Formula  Space group  System  Theory  Volume [Å³ per atom]  expt.
tetragonal GaAl6Sb7  I-4m2  -  r²SCAN  29.4  -
tetragonal Mn3PtAs  P-4m2  -  SevenNet-0 (machine-learned potential)  17.8  -
tetragonal CrAu2Pd  P4/mmm  -  BEEF-vdW  17.1  -
CsKCd2OSe2  Cm  -  r²SCAN+D3(BJ)  27.0  -
orthorhombic RuP4 (ruthenium tetraphosphide)  C2221  -  OFR2  15.5  RuP4 (P-1): volume 15.44 Å³/atom (diffraction)
rhombohedral BaRh2Sn  R-3m  -  HSE06  24.5  -
rhombohedral CsAcSeTe  R3m  uniaxial [0001] strain of -1.6%  PBEsol  40.4  -
SrCaIr4Ge4  Cmmm  -  HISS  18.1  -
Pd2Cl5F3  Cm  -1.2% biaxial strain in the (001) plane  WC  18.4  -
CdMg3SeTe3  R3m  at 2 GPa  r²SCAN+D3(BJ)  30.4  -
Zn3Si  Pmm2  -  HISS  15.4  -
cubic Cu3N (tricopper nitride)  Pm-3m  +0.8% isotropic strain within the (110) plane  MACE-MPA-0 (machine-learned potential)  14.0  unstrained Cu3N (Pm-3m): volume 13.87 Å³/atom (diffraction)